Calculated properties

With PBE, we obtain for cubic LiHfPtIn in F-43m a ΔE$_{f}$ of -0.72 eV/atom. With r2SCAN, we obtain for YbIrAs in P-62m (no spin) a ΔE$_{f}$ of -1.00 eV/atom. With r2SCAN, we obtain for ScPtHg in F-43m a ΔE$_{f}$ of -0.70 eV/atom. Calculations on orthorhombic FeCrO$_{4}$ in Cmcm with r²SCAN+U yield a ΔE$_{f}$ of -1.67 eV/atom. With r²SCAN+rVV10, we obtain for cubic K$_{2}$AgBiCl$_{6}$ in Fm-3m a ΔE$_{f}$ of -1.52 eV/atom. Calculations on hexagonal RaNbO$_{3}$ in P6$_{3}$/mmc with r2SCAN yield a ΔE$_{f}$ of -2.98 eV/atom. Calculations on trigonal Ni$_{2}$Be$_{2}$As in P-3m1 with PBE yield a ΔE$_{f}$ of -0.10 eV/atom. With r2SCAN, we obtain for monoclinic MnAlO(PO$_{4}$) in C2/m a ΔE$_{f}$ of -2.62 eV/atom. With r2SCAN, we obtain for orthorhombic Cs$_{2}$CuBr$_{4}$ in Pnma a ΔE$_{f}$ of -1.38 eV/atom. With r2SCAN, we obtain for Y6NiSi2 in P-62m a ΔE$_{f}$ of -0.48 eV/atom. With r²SCAN+U, we obtain for rhombohedral MnWMoO$_{7}$ in R3 a ΔE$_{f}$ of -2.05 eV/atom. With PBE, we obtain for tetragonal RaWO$_{4}$ in I4$_{1}$/a a ΔE$_{f}$ of -2.63 eV/atom. Calculations on monoclinic Be$_{2}$MnN$_{2}$ in C2/c with PBE yield a ΔE$_{f}$ of -0.54 eV/atom. Calculations on rhombohedral LuAu$_{3}$Te$_{3}$ in R-3c with r²SCAN+rVV10 yield a ΔE$_{f}$ of -0.36 eV/atom. Calculations on triclinic Li$_{4}$WO$_{5}$ in P-1 with r²SCANh yield a ΔE$_{f}$ of -2.39 eV/atom. Calculations on Na3MnNH2 in P4/nmm with r²SCAN+rVV10 yield a ΔE$_{f}$ of -0.28 eV/atom. Calculations on orthorhombic Sr$_{3}$MgPbSn in Pmc2$_{1}$ with HSE06 yield a ΔE$_{f}$ of -0.61 eV/atom. Calculations on tetragonal Y$_{2}$ZnSb$_{4}$ in I-4m2 (spin polarisation off) with r2SCAN yield a ΔE$_{f}$ of -0.76 eV/atom. Calculations on tetragonal Cr$_{2}$TaO$_{6}$ in P4$_{2}$/mnm with r2SCAN yield a ΔE$_{f}$ of -2.61 eV/atom. With r²SCAN+rVV10, we obtain for rhombohedral AgSnSe$_{2}$ in R-3m a ΔE$_{f}$ of -0.36 eV/atom. Measurements on AgSnSe2 (Fm-3m) find a formation enthalpy of -145 kJ/mol (298 K, EMF). With vdW-DF3-opt2, we obtain for Rb2O in R-3m a ΔE$_{f}$ of -1.07 eV/atom. Experiment gives Rb2O (Fm-3m) a formation enthalpy of -78.9 kcal/mol (marked doubtful in source). With HSE06, we obtain for orthorhombic Li$_{2}$CuO$_{2}$ in Immm a ΔE$_{f}$ of -1.49 eV/atom. Experimentally, it has a formation enthalpy of -780.6 kJ/mol (powder, 298 K, HCl solution calorimetry at room temperature). Calculations on hexagonal SrAgSb in P6$_{3}$/mmc with PBE yield a ΔE$_{f}$ of -0.76 eV/atom. Calculations on Fe2Si in P-3m1 with PBE yield a ΔE$_{f}$ of -0.38 eV/atom. Experimentally, Fe2Si (phase not stated) has a formation enthalpy of -77.9 kJ/mol. Calculations on orthorhombic SrYCo$_{2}$O$_{6}$ in Imm2 with r2SCAN yield a ΔE$_{f}$ of -2.23 eV/atom. With r²SCAN+D4, we obtain for AgBiS2 in Pnnm a ΔE$_{f}$ of -0.30 eV/atom. When AgBiS2 (phase not stated) is measured, the formation enthalpy is -118.6 kJ/mol (298 K, EMF). With r2SCAN, we obtain for triclinic K$_{3}$Fe$_{2}$S$_{4}$ in P-1 a ΔE$_{f}$ of -1.09 eV/atom. With r²SCAN+U, we obtain for orthorhombic PbFeO(BO$_{3}$) in Pnma a ΔE$_{f}$ of -1.99 eV/atom. Calculations on rhombohedral Pt$_{3}$Au$_{2}$Ga$_{6}$Al$_{4}$ in R-3m with r2SCAN yield a ΔE$_{f}$ of -0.61 eV/atom. With r²SCAN+U, we obtain for trigonal PbMnFe$_{4}$O$_{8}$ in P31m a ΔE$_{f}$ of -1.63 eV/atom. Calculations on tetragonal CdTe in P4/nmm (spin polarisation off) with r²SCAN+rVV10 yield a ΔE$_{f}$ of -0.41 eV/atom. Measurements on CdTe (F-43m) find a formation enthalpy of -92 kJ/mol (298 K). With PBE, we obtain for tetragonal LiCuCdBr$_{4}$ in I-4 a ΔE$_{f}$ of -0.89 eV/atom.